DFT results

crystal; symmetry; case; theory; remark; result; observed
Hf₂CTe; R3m, #160; -; HSE03; -; calculated E_gap 0.00 eV; -
Sc4BC; P-4m2; 2 + 2 superlattice; PET-MAD-S 1.6 (machine-learned potential); -; cell volume per atom 18.8 Å3/atom; -
PtYbSb; F4̄3m, #216; -; HSE06 hybrid DFT; -; electronic density of states near the Fermi level (within about 0.4 eV) 1.324 states/eV per atom; -
PtFeNb₂Ta₂; Cmmm, #65; SL with (m, n) = (2, 2); r2SCAN meta-GGA; -; formation enthalpy -0.19 eV/atom; -
AuLa₂LiO₂TeS; Pmm2, #25; SL with (m, n) = (1, 1); vdW-DF2; -; cell volume per atom 21.9 Å3/atom; -
BiPdCs₂Sb; C2/m, #12; SL with (m, n) = (2, 2); SG4; -; CBM effective mass 0.22 m_e; -
CrB-type YGe; Cmcm, #63; -; PET-MAD-S 1.6 (machine-learned potential); -; formation enthalpy -0.99 eV/atom; -
LuScH2Br4; P-6m2; 1 + 1 superlattice; HSEsol; -; calculated E_gap 3.69 eV; -
RuFeV₂; Pmmm, #47; SL with (m, n) = (3, 3); r2SCAN meta-GGA; doubtful; "electronic density of states near the Fermi level (within about 0.4 eV) 1.006 states/eV per atom; degree of spin polarisation around EF 7.06 %; largest atomic spin magnetic moment 2.140 μ_B"; -
Ca2Mn2SbAsH2; P21/m; 2 + 2 superlattice; SevenNet-l3i5 (machine-learned potential); not the ground state; formation enthalpy -0.35 eV/atom; -
InAlAu₂Hf₄; P4/mmm, #123; SL with (m, n) = (1, 1); r2SCAN meta-GGA; -; electronic density of states near the Fermi level (within about 0.4 eV) 0.781 states/eV per atom; -
SnPbCdZnK₂Rb₂; Cm, #8; SL with (m, n) = (2, 2); PET-MAD-S 1.6 (machine-learned potential); -; cell volume per atom 39.6 Å3/atom; -
barium trisulfide; Aea2, #41; -; PET-MAD-S 1.6 (machine-learned potential); -; formation enthalpy -1.31 eV/atom; -
Zn₂AuCdY₄; Pmm2, #25; SL with (m, n) = (1, 1); DFT-LDA; -; electronic density of states near the Fermi level (within about 0.4 eV) 0.861 states/eV per atom; -
Ag₆Cu₄ScZr; Pmn2₁, #31; SL with (m, n) = (2, 2); DFT (PBEsol); -; cell volume per atom 15.8 Å3/atom; -
tetragonal IrTi; -; -; SevenNet-l3i5 (machine-learned potential); -; cell volume per atom 15.1 Å3/atom; volume = 15.21 Å³/atom (diffraction)